Simulation summary

According to DFT (LDA), the zinc-blende phase of AlN in which beryllium substitutes for 4.17% of the cations and oxygen for 4.17% of the anions (stress-free, one quasi-random Al46Be2N46O2 cell) (remark: not checked against measurements) has an a-axis lattice parameter of 4.328 Å.
According to r2SCAN+rVV10, layered hexagonal AlN alloyed with B (16.7% of the cation sublattice), flat layers imposed (clamped to the wurtzite phase's (0001) plane at +1% biaxial strain, one quasi-random Al40B8N48 cell) (remark: not checked against measurements) has an a-axis lattice parameter of 3.048 Å and a c-axis lattice constant of 4.683 Å.
According to DFT-PBEsol, anatase (TiO2)_8 containing 1 substitutional Hf at Ti positions ((101) film at 0% biaxial strain, space group P-42m, the ideal anatase cell's axes) (remark: not checked against measurements) has a cell length a of 3.795 Å, a b-axis length of 3.795 Å, a c lattice parameter of 9.704 Å and a volume per formula unit of 34.93 Å^3.
According to r2SCAN+rVV10, rocksalt AlN co-doped with 4.17% Hf on the cation sublattice and 4.17% C on the anion sublattice (stress-free, one quasi-random Al46Hf2C2N46 cell) (remark: not checked against measurements) has an a-axis lattice parameter of 4.075 Å.
At the DFT (LDA) level, zincblende Ga0.75Sc0.25N with 16.7% Y cation substitution (stress-free, one quasi-random Ga28Sc12Y8N48 cell) (remark: not checked against measurements) shows an a-axis lattice parameter of 4.661 Å.
According to DFT-PBEsol, Gd–Ge co-doped polar o-phase Hf0.5Zr0.5O2 (Pca2_1) with Gd on 6.25% and Ge on 3.12% of cation sites, compensated by vacancies on 1.56% of O sites (stress-free, one quasi-random Zr15Hf14Gd2GeO63 cell) (remark: not checked against measurements) has an a-axis lattice parameter of 5.248 Å, a b-axis lattice constant of 5.057 Å and a c-axis lattice constant of 5.086 Å.
At the DFT-PBEsol level, Zn-doped wurtzite AlN with 12.5% cation substitution and compensating N vacancies on 4.17% of N sites (stress-free, one quasi-random Al42Zn6N46 cell) (remark: not checked against measurements) shows an a-axis lattice parameter of 3.139 Å and a c-axis lattice constant of 5.027 Å.
At the DFT-r2SCAN level, Pd2B (space group Pnnm) (axes c < a < b) shows an a-axis length of 4.709 Å, a cell length b of 5.136 Å and a c lattice constant of 3.147 Å. When Pd2B (Pnnm) is measured, a = 4.692, b = 5.127, c = 3.11 Å (diffraction, on the paper's own axes).
According to r2SCAN+rVV10, zincblende Al0.75Sc0.25N with 4.17% Gd cation substitution (stress-free, one quasi-random Al34Sc12Gd2N48 cell) (remark: not checked against measurements) has an a-axis lattice parameter of 4.529 Å.
At the DFT-PBEsol level, tetragonal WSi2 (space group No. 139) (C11b structure, under a constant hydrostatic tension of 2 GPa) shows an a-axis length of 3.214 Å and a c lattice constant of 7.836 Å. When WSi2 (tetragonal, I4/mmm) at ambient pressure is measured, a = 3.212, c = 7.88 Å.
According to DFT-r2SCAN, orthorhombic SrIn (space group No. 43) (axes c < a < b) has an a-axis length of 10.083 Å, a cell length b of 25.962 Å and a c lattice constant of 8.419 Å.
At the DFT-r2SCAN level, tetragonal Y2MgGe2 (space group No. 127) shows an a-axis length of 7.257 Å and a c lattice constant of 4.248 Å.